Calculated properties

Compound & Space group & System & expt. & Method & Remark & Result \\
\hline
GeSi3O8 & C2/m & -1.6% biaxial strain in the (001) plane & - & PBEsol & - & strain-induced change in total energy 6.996 meV atom⁻¹; average of the two in-plane principal stresses (tension taken as positive) -8.421 GPa \\
hexagonal La2O3 & P-3m1 & -2% biaxial strain in the (0001) plane & unstrained La2O3 (hexagonal, P-3m1): a = 3.937, c = 6.13 Å, density = 6.51 g/cm³ (X-ray) & PBEsol & - & unit cell dimension a 3.827 Å; cell parameter along the c axis 6.191 Å; mass density 6.892 g/cm³; average nearest-neighbor distance ⟨dNN⟩ 2.388 Å; shortest La–X distance (X in the first shell) 2.315 Å; distance from lanthanum to the furthest atom in its first coordination sphere 2.683 Å \\
CuAu-ordered GaAlAs2 & P-4m2 & +2% biaxial strain in the (001) plane, other dimensions held & - & GW (G0W0@PBE) & - & calculated direct band gap 1.210 eV \\
WV2ReS8 & Pmm2, no. 25 & on the lattice of WMo2ReS8 & - & r2SCAN+rVV10 & - & density of states within about 0.4 eV of the Fermi energy 0.261 states/eV per atom \\
ordered In0.5Al0.5Sb & P3m1, no. 156 & +5.4% shear strain between [11-20] and [0001] & - & PBE+D3 & - & calculated band-gap energy 0.38 eV \\
Si2CGe & R3m, no. 160 & - & - & RPBE+D3 & - & formation energy per atom 0.37 eV atom⁻¹ \\
YGaN2 & R-3m, no. 166 & - & - & LDA & - & mean atomic volume 11.5 A^3/atom \\
GeTiO3 & R-3, no. 148 & -3% biaxial strain in the (0001) plane & - & rev-vdW-DF2 & - & hole conductivity effective mass (directional harmonic mean) 0.575 m_0; strain-induced change in total energy 20.98 meV atom⁻¹; average of the two in-plane principal stresses (tension taken as positive) -7.927 GPa \\
ordered Mg0.25Cd0.75O & P3m1, no. 156 & +0.5% uniaxial strain along [0001] & - & LDA & - & average lateral strain -0.228 % \\
Ta2NbW3 & Cmmm, no. 65 & - & - & PBEsol & - & mean atomic volume 16.5 A^3/atom \\
HfGe4SiN8 & R3m & - & - & PBEsol & - & electron band mass 0.27 m_0 \\
SmRuSi & P4/nmm & +2.4% biaxial strain in the (001) plane, other dimensions held & - & MACE-MPA-0 (machine-learned potential) & - & strain-induced change in total energy 18.45 meV atom⁻¹; average of the two in-plane principal stresses (tension taken as positive) 5.868 GPa \\
Tl2SnCl6 & Fm-3m, no. 225 & +0.8% biaxial strain in the (110) plane & unstrained Tl2SnCl6 (Fm-3m): volume = 27.53 Å³/atom (diffraction) & PBE & - & mean atomic volume 30.4 A^3/atom \\
Mg10AlAs & Amm2, no. 38 & - & - & PBE & - & density of states within about 0.4 eV of the Fermi energy 0.389 states/eV per atom \\
KCdSb & P4/nmm & -0.75% uniaxial strain along [110] & - & r²SCAN & without LO-TO splitting & ω_max(Γ) 145 cm⁻¹ \\
L12 LiAu3 & - & - & - & PBE & - & Fermi velocity averaged over the Fermi surface 8.440 10⁵ m/s; polarization-averaged intraband plasma energy 6.392 eV; directionally averaged resistivity–mean free path product 12.21 10⁻¹⁶ Ω m² \\